DFT results

[PBE+D3] β-Ca: volume = 44.2 Å3/atom [experiment: Ca (Fm-3m): volume = 43.34 Å³/atom (diffraction)]
[rVV10] PtSi (P6₃mc, #186): volume = 20.3 Å3/atom [experiment: PtSi (Pnma): volume = 14.79 Å³/atom (diffraction)]
[HSE06@PBE] ordered GaTe₀.₃₇₅Se₀.₃₇₅S₀.₂₅ (Pm, #6), shear strain of +4.5% between the [100] and [010] directions: calculated lowest direct bandgap = 1.125 eV
[r2SCAN] ordered GaTe₀.₂₅Se₀.₅S₀.₂₅ (P3m1, #156), -1.5% (0001) biaxial strain: calculated lowest direct bandgap = 1.005 eV